First-principles data

[PBEsol] tetragonal SrCuSeF in P4/nmm, using the SrCuSF cell parameters: electron effective mass = 0.27 m₀
[LDA] triclinic C14H10N4O4 in P-1, under uniaxial strain of -2.4% in the [100] direction, other dimensions fixed: electron effective mass = 3.32 m₀
[LDA] monoclinic TlAuCdS2 in P2/c: electron effective mass = 0.34 m₀
[PBEsol] rhombohedral Mg7S5Se2 in R-3m, (0001) in-plane biaxial strain of -0.8%: electron effective mass = 0.32 m₀
[r2SCAN] tetragonal Ba2OTe in P4/nmm, (001)-plane biaxial strain: -3%, cell clamped out of plane: electron effective mass = 0.37 m₀
[HSE06] orthorhombic K4Li2AlGaP4 in I222: electron effective mass = 0.67 m₀
[r2SCAN] wurtzite ZnO in P63mc, +1.5% shear strain between [11-20] and [1-100]: electron effective mass = 0.19 m₀; vs observed: unstrained ZnO (P63mc): electron mass = 0.3 m_e
[WC] rhombohedral LiLuTe2 in R-3m: electron effective mass = 0.37 m₀
[mBEEF] monoclinic Tl2PbBr4 in C2/m: electron effective mass = 0.35 m₀
[PBEsol+D3(BJ)] orthorhombic CH4N2Se in Pmc21: electron effective mass = 1.91 m₀
[PBEsol] Ag2ZnF4 in I4/mmm: electron effective mass = 0.38 m₀
[GFN1-xTB (tight binding)] lonsdaleite Si, [11-20]–[0001] shear strain: +0.75% (remark: doubtful): electron effective mass = 0.34 m₀; vs observed: unstrained Si (phase not stated): electron mass = 0.19 m_e (light electrons (smaller of two masses))
[SCAN+rVV10] tetragonal GaAlSe2 in I4/mcm (remark: doubtful: the gap is so narrow that the bands may be inverted): electron effective mass = 0.31 m₀
[HSE06] N-Nb2O5, (001) in-plane biaxial strain of -3.6%: electron effective mass = 0.85 m₀; vs observed: unstrained Nb2O5 (phase not stated): electron mass = 3 m_e (density-of-states)
[mBJ] M'-LuTaO4 in P2/c, (100) in-plane biaxial strain of -2%: electron effective mass = 2.55 m₀
[PBEsol+D3] cubic CsNa2P in Fm-3m: electron effective mass = 0.32 m₀
[PBEsol] rhombohedral MgPb3Se2Te2 in R3m: electron effective mass = 0.20 m₀
[HISS] triclinic C34H20F4O2 in P-1, under 3 GPa pressure (remark: doubtful): electron effective mass = 2.01 m₀
[LDA] ilmenite-type MgGeO3 in R-3, uniaxial strain ∥ [1-100]: -1.5%: electron effective mass = 0.34 m₀
[BEEF-vdW] cubic PbIn2O4 in Fd-3m: electron effective mass = 6.54 m₀
[r2SCAN] NaLiZnS2 in P3m1, +1.5% biaxial strain in the (0001) plane, other dimensions held: electron effective mass = 0.23 m₀
[PBEsol] zircon LuVO4, uniaxial strain ∥ [110]: +1%: electron effective mass = 1.10 m₀
[PBEsol] rhombohedral InAlO3 in R3c: electron effective mass = 0.28 m₀
[PBEsol+U] monoclinic Ca2USb2O10 in C2/m: electron effective mass = 0.76 m₀
[mBJ] tetragonal Mg2ZnO3 in I4/mmm, (100) in-plane biaxial strain of -0.5%: electron effective mass = 0.39 m₀
[HLE17] CaBi2O6 in P-31m: electron effective mass = 0.49 m₀
[PBEsol] tetragonal Zr2GeSiO8 in I-4: electron effective mass = 1.60 m₀
[TASK] La2WO6 in Pmn21, -2.25% biaxial strain in the (001) plane, other dimensions held (remark: doubtful): electron effective mass = 1.87 m₀
[r²SCAN+rVV10] monoclinic C4H7N3Te2 in P21/c (remark: doubtful: the cells may differ in a second way, such as a distortion that only some of them made, so their differences needn't come from the stated change): electron effective mass = 0.34 m₀
[PBEsol] SrCaY4O8 in F-43m, -1.6% biaxial strain in the (001) plane: electron effective mass = 0.48 m₀
[LDA] monoclinic C5FeS5 in C2/c: electron effective mass = 3.73 m₀
[vdW-DF-cx] monoclinic HfPtS4 in C2/m: electron effective mass = 0.37 m₀